Li3RuO4 (P2/c): theory against experiment

Volume
- calculated, DFT (PBE): 9.19 Å³/atom
- calculated, r²SCAN+rVV10: 8.75 Å³/atom
- calculated, r2SCAN meta-GGA: 8.87 Å³/atom
- measured: 8.96 Å³/atom (293 K, diffraction)